DFT results

formula  symmetry  case  theory  remark  result  experiment
HfTe4  P4/mcc  -  r²SCAN+rVV10  -  N(E_F) including spin-orbit coupling 0.21 per eV per atom  -
HgCd2Te3  Cc  at 300 K  r²SCAN+rVV10  -  upper cut-off frequency enclosing 50% of the integrated spectral thermal conductivity κ(ω) 16 cm⁻¹; upper cut-off frequency enclosing 90% of the integrated spectral thermal conductivity κ(ω) 70 cm⁻¹  -
Sr6CaZrB6O18  R-3  negative charge carriers (e⁻)  HSE06 with spin–orbit coupling  The electrons are so heavy that they may hop rather than move in bands, which the calculation assumes  maximum PF/τ at 300 K 3.5 ×10¹⁰ W/(m K² s); maximum PF/τ at 600 K 2.8 ×10¹⁰ W/(m K² s); maximum PF/τ at 900 K 2.1 ×10¹⁰ W/(m K² s)  -
Pb2OF2  P42/nmc  -  r2SCAN  -  average volume per atom 19 Å^3/atom  volume 19.02 Å³/atom (diffraction)
BaAs2O6  P63/mcm  at 600 K  r2SCAN  -  κ_ph 6.2 W/(m K); k_L (no isotope scattering) 6.2 W/(m K); κ_L at 100 nm grain size 4.9 W/(m K); lattice thermal diffusivity α_L 2.2 mm²/s; C_V/V 2.78 MJ/(m³ K); heat-capacity-weighted phonon–phonon linewidth in per cent of frequency 2.2  -
Ti2S3O12  P-1  -  r²SCAN+U  -  pressure coefficient of the highest-frequency mode 0.9 cm-1/GPa; Grüneisen constant of the highest-frequency vibration 0.03; modulus of volume elasticity 41 GPa  -
Sr4Fe4O11  Cmmm  -  r²SCAN+U  -  u_rms(Sr) along a at 298 K 0.087 Å; rms vibrational amplitude of Sr in the b direction at 298 K 0.076 Å; Sr c-axis RMS displacement at 298 K 0.079 Å; u_rms(Fe) along a at 298 K 0.058 Å; rms vibrational amplitude of Fe in the b direction at 298 K 0.061 Å; Fe c-axis RMS displacement at 298 K 0.061 Å  -
Bi4SrSi3O13  P63  -  r2SCAN  -  high-frequency dielectric constant 4.23; vibrational part of the static dielectric constant 20.7; refractive index (RI) 2.06; birefringence 0.060; electronic zero-frequency reflectivity R(0) 0.120; electronic polarizability α_e 36.2 Å³ per formula unit  -
W2Ag2O7  P-1  -  r2SCAN  -  constant-volume specific heat capacity at 298 K 0.305 J/g·K  -
Sn2CaSrO6  Pmc21  -  r2SCAN  -  band center of the strongest IR absorption 619 cm⁻¹; absolute infrared intensity of the most intense band 860 km/mol; combined IR intensity of all vibrational modes 7392 km/mol; ω_LO,max 735 cm⁻¹  -
RhPtCa2O6  C2/m  at 600 K  r2SCAN  -  κ_ph 9.3 W/(m K); k_L (no isotope scattering) 9.4 W/(m K); κ_L at 100 nm grain size 7.1 W/(m K); lattice thermal diffusivity α_L 2.7 mm²/s; C_V/V 3.42 MJ/(m³ K); heat-capacity-weighted phonon–phonon linewidth in per cent of frequency 1.9  -
Bi2SrBa2  P-3m1  -  r²SCAN+rVV10  -  frequency of the highest phonon mode 119 cm⁻¹; frequency of the highest longitudinal optical (LO) mode at the Γ point 119 cm⁻¹; average phonon wavenumber 72 cm⁻¹; Debye temperature Θ_D based on the mean phonon frequency ⟨ω⟩ 139 K; largest phonon DOS gap 0 cm⁻¹; zero-point energy 13.5 meV per atom  -